Computed values

With MACE-MPA-0 (machine-learned potential), we obtain for Zr2Cu4Si3Ge (Amm2) a bulk modulus of 142 GPa. Calculations on Li2TlPO4 (I-42m) with r2SCAN yield a V/N of 12 A^3/atom. With PBEsol, we obtain for B2NP (R3m) (+1.5% biaxial strain in the (0001) plane) a V/N of 9 A^3/atom. With r2SCAN+D4, we obtain for Mg2Zn3Se4Te (Imm2) a calculated VBM–CBM gap of 1.8 eV. Calculations on CaCu2SeS (C2/m) with HSE06 yield a crystal density of 4.947 g/cm3, an avg. NN distance rNN of 2.508 Å, an a-axis length of 14.95 Å, a b-axis length of 4.018 Å, a c-axis length of 6.980 Å and a conventional unit-cell parameter β of 117.0 deg. Calculations on zinc-blende GaAs (F-43m) (+3.6% uniaxial strain along [111]) with PBEsol on HSE06 bands + spin-orbit coupling yield an electron mobility averaged over all directions at 300 K of 10720 cm2/V·s, an electron mobility along the stress direction at 300 K of 10570 cm2/V·s, a μn (⊥ stress, avg., 300 K) of 10800 cm2/V·s, an isotropically averaged hole mobility (T = 300 K) of 766.8 cm2/V·s, a μh along the stress axis at 300 K of 211.8 cm2/V·s and an average hole mobility perpendicular to the stress at 300 K of 1044 cm2/V·s. In the lab, unstrained GaAs (F-43m) shows an electron mobility of 8500 cm²/(V s) (300 K, handbook's upper value for pure samples) and a hole mobility of 400 cm²/(V s) (bulk). Calculations on CaIn3 (Pm-3m) with PBEsol yield a bulk modulus of 43 GPa. Calculations on In2Al2P3Sb (R3m) (on the lattice of Ga2Al2P3Sb) with PBEsol yield a lowest zone-centre optic mode frequency (negative when imaginary) of 23.89 1/cm. With HISS, we obtain for YScSbAsO8 (I-4m2) a calculated VBM–CBM gap of 6.0 eV. Calculations on KLaSnF6 (P3) with PET-MAD-S 1.6 (machine-learned potential) yield a lowest zone-centre optic mode frequency (negative when imaginary) of 54.61 1/cm. With HSE12, we obtain for TiNbZn4 (F-43m) a calculated VBM–CBM gap of 0.0 eV. With HSE06, we obtain for TiRhPdCu (Pmmm) (on the lattice of ZrRhPdCu) a calculated VBM–CBM gap of 0.0 eV. Calculations on half-Heusler TiCoAs (F-43m) (at 4 GPa) with PET-OMat-S+D3(BJ) (machine-learned potential) yield a lattice thermal conductivity at 300 K, averaged over x, y and z of 35.60 W m-1 K-1 and a mean κ_lat of the monoisotopic crystal at T = 300 K of 36.38 W m-1 K-1. Calculations on V4SiS8 (F-43m) (on the lattice of V4SiSe8) with PET-OMat-S (machine-learned potential) (remark: without LO-TO splitting) yield a highest optical phonon frequency at Γ of 425 1/cm. With r2SCAN, we obtain for Ti2WNi (Fm-3m) a ΔEf of -0.2 eV/atom. Calculations on MoTaSnSe6 (P3m1) with SCAN+rVV10 yield a V/N of 23 A^3/atom. With r2SCAN, we obtain for CdZn4Se5 (R3m) (-1.5% biaxial strain in the (0001) plane) a calculated VBM–CBM gap of 1.4 eV. Experimentally, Cd0.2Zn0.8Se (alloy, zincblende, F-43m) has a band gap of 2.37 eV (film, 300 K, spectroscopic ellipsometry). Calculations on D022 VNi3 (-1.5% biaxial strain in the (001) plane) with r2SCAN yield an a-axis length of 3.438 Å, a c-axis length of 7.247 Å, a crystal density of 8.803 g/cm3, an avg. NN distance rNN of 2.431 Å, a smallest first-neighbour distance of nickel of 2.431 Å and a first-shell Ni bond distance (max.) of 2.497 Å. Experimentally, unstrained VNi3 (D022, I4/mmm) has a = 3.542, c = 7.173 Å. Calculations on Cr3MnAl2 (P4mm) with PBEsol yield a V/N of 12 A^3/atom. Calculations on NaZr2AsTe2 (R-3m) with HISS yield a calculated VBM–CBM gap of 0.0 eV. Calculations on GeSi10C (P3m1) with MACE-MPA-0 (machine-learned potential) (remark: without LO-TO splitting) yield a highest optical phonon frequency at Γ of 637 1/cm. With PET-OMat-S (machine-learned potential), we obtain for Al2PN (P4/mmm) (remark: doubtful: the cell and its end members may not have kept one structure) a ΔH_mix relative to AlN (Fm-3m) and AlP (Fm-3m) of 585.7 meV/atom. With HSE06+D3(BJ), we obtain for Sn4ZrS4Se6 (P3m1) a calculated Eg^dir of 1.757 eV. Calculations on Cs4SiGeS6 (Cm) with HSE06 (remark: doubtful: it includes the strain energy of another functional's geometry) yield a ΔH_mix relative to Cs2SiS3 (C2/m) and Cs2GeS3 (C2/m) of 0.584 meV/atom. Calculations on In2AlGaS4 (Cm) (+1% biaxial strain in the (010) plane) with HLE17 yield a calculated VBM–CBM gap of 1.8 eV. Calculations on V4ZnC2S (P-6m2) with LDA yield a V/N of 11 A^3/atom. With HSE06, we obtain for Zn2VN3 (Cmc21) (on the lattice of Zn2TaN3) a calculated Eg^dir of 2.532 eV. In experiments on Zn2VN3 (alloy, P63mc), the band gap is 2.15 eV (film, optical transmittance edge). With r2SCAN, we obtain for Cd3Se2Te (Imm2) (remark: doubtful) a one-third of the trace of the high-frequency dielectric tensor of 6.961 and a mean long-wavelength refractive index of 2.638. With HSE06, we obtain for CsBeBr3 (Cmc21) a calculated VBM–CBM gap of 5.7 eV. Calculations on Sn2PbSi5 (P-42m) with HSE06 yield a calculated VBM–CBM gap of 0.5 eV. With r2SCAN, we obtain for KNaLiAsS4 (I-4) a ΔEf of -1.0 eV/atom. With PBEsol, we obtain for Na2CdSTe (Cm) a one-third of the trace of the high-frequency dielectric tensor of 6.154 and a mean long-wavelength refractive index of 2.481.